DFT results

Within r2SCAN+rVV10, the (110) surface of ZnTe [F-43m] (against: water) is found to have an ionisation energy I at the semilocal level of 5.36 eV and an electron affinity E_ea calculated with a semilocal XC functional of 3.53 eV. When it is measured, the ionisation energy is 5.76 eV ((110) face). When ZnTe (cubic, F-43m) is measured, the electron affinity is 3.5 eV.
The (0001) surface of Fe5Ge [P-3m1] was studied in r2SCAN+rVV10, where its surface formation energy equals 2.3 J m-2.
spinel Ga₂ZnO₄ was studied in GGA-PBEsol, where its ρ_calc equals 6.16 g/cc and its decomposition energy (negative if stable) equals -60 meV per atom. As measured, it has a density of 6.17 g/cm³ (spinel, single crystal).
Within GGA-PBEsol, Zr₅HfN₅ [C2/m, No. 12] is found to have a G of 129 GPa and an E-modulus of 327 GPa.